First-principles data

Compound	Symmetry	Case	experimental value	Functional	Remark	Result
Cr4GaAlC2	P-6m2	Cd substituting for Al, 1 in 4	-	revPBE	doubtful: it includes the strain energy of another functional's geometry	energy of substitution 1.21 eV
WMoS3Te	P3m1	Cl substituting for S (site 1 of 3), 16.7% Cl	-	DFT-PBE	-	theoretical HOMO-LUMO gap 0.000 eV
NaI	-	(110)-oriented film, about 11 Å thick, with Li for the outermost Na	-	DFT-PBEsol	-	nearest-neighbor distance averaged over all atoms 2.990 Å; vertical height h between the lowest and highest atoms 8.892 Å; distance from a substituted site to the nearest host atom in the film 2.807 Å
Mo3ReS5Te3	Pm	-	-	DFT (r2SCAN)	doubtful: it includes the strain energy of another functional's geometry	E_form -0.52 eV atom⁻¹
HgTe	F-43m	(110) surface, 9.4 Å film	-	DFT-PBE	-	surface energy σ 0.11 J/m²
In5P4Sb	I-4m2	Mg on the In site (site 3 of 3), 20% Mg	-	DFT-PBEsol	-	a-axis lattice constant 4.132 Å; cell parameter along the c axis 31.43 Å; mean dopant-site bond length (CN = 4) 2.560 Å; volumetric strain based on volume per atom -0.925 %
HfZr3O8	Amm2	neutral vacancy on the O sublattice (site 4 of 6), 24-atom cell	-	HSE06@PBE	-	theoretical largest eigenvalue gap in the neighborhood of the Fermi level 3.794 eV; theoretical HOMO-LUMO gap 1.998 eV
cubic SrTiO3	Pm-3m	Ni on the Ti site, 1 in 8	-	DFT-PBEsol	-	energy of substitution 8.17 eV
MgCd2Zn3O6	P3m1	-	-	DFT-PBE	-	a-axis lattice constant 3.379 Å; cell parameter along the c axis 16.70 Å
In2NS	R-3m	-	-	DFT-PBE	-	average DOS within approximately ±0.4 eV of the Fermi level 0.249 states/eV per atom
hexagonal diamond Si	-	(0001) surface, 9.5 Å film, hydrogen-capped	bulk Si (4-layer polytype, P63/mmc): band gap 1.2 eV (optical transmission)	GLLB-SC	-	theoretical band gap 1.51 eV
TiV3CoPd3Si4	Pm	-	-	SevenNet-l3i5 (machine-learned potential)	-	E_form -0.60 eV atom⁻¹
Hf2ZrTiO8	I-4	-	-	PET-MAD-S 1.6+D3(BJ) (machine-learned potential)	-	V/N 10.9 Å3/atom
YTaBr8	P2	-	-	DFT (LDA)	-	V/N 29.8 Å3/atom
TaN	P-62m	(10-10) surface, 16.3 Å film	-	r2SCAN+SOC	-	surface energy σ 2.94 J/m²
SiSn	P3m1	neutral vacancy on the Sn sublattice (next to 4 Sn), 24-atom cell	-	DFT (LDA)	-	average outward displacement of the defect's nearest neighbors -0.555 Å; maximum atomic displacement in the host lattice 0.607 Å